Within HSE, nickel antimony sulfide (Pmn2_1) is found to have a calculated band gap of 0.00 eV. Experimentally, NiSbS (P213) has a band gap of 0 eV (metallic, no gap).
Within r²SCAN, ScNi15Al4 (P4/mmm) is found to have a nearest neighbours (Ni–Ni) of 2.47 Å, a nearest neighbours (Ni–Al) of 2.48 Å and a nearest neighbours (Sc–Ni) of 2.52 Å.
Y3Ru4Ga4 (Immm) was studied in r²SCAN, where its resistivity times mean free path along worst axis equals 44.6 ×10⁻¹⁶ Ω m² and its spin polarisation of current equals 2 %.
ZnFeF5 (P-1) was studied in r2SCAN+U, where its energy above hull equals 54 meV/atom and its density equals 4.09 g/cm³.
Within r²SCAN, Ni7SbAs2 (I4/mmm) is found to have an interband ε2 (0.5 eV) of 68, an interband ε2 (0.75 eV) of 46, an interband ε2 (1 eV) of 30, an interband ε2 (1.25 eV) of 26, an interband ε2 (1.5 eV) of 21 and an interband ε2 (2 eV) of 16.
BaZnIn2Al (I-4m2) was studied in r²SCAN, where its plasma frequency equals 4.47 eV, its rms Fermi velocity equals 7.56 ×10⁵ m/s, its resistivity times mean free path equals 19.6 ×10⁻¹⁶ Ω m², its lowest plasma frequency equals 3.67 eV, its highest plasma frequency equals 4.81 eV and its resistivity times mean free path along best axis equals 17.5 ×10⁻¹⁶ Ω m².
Ta3W2Pd (P4/mmm) was studied in r²SCAN, where its states at the Fermi level per eV per atom of its element (Ta 5d) equals 0.84, its states at the Fermi level per eV per atom of its element (W 5d) equals 0.63 and its states at the Fermi level per eV per atom of its element (Pd 4d) equals 0.48.
Within r²SCAN, Ce2CuGe6 (Amm2) is found to have a volume of 20.7 Å³/atom. As measured, it has a volume of 20.56 Å³/atom (diffraction).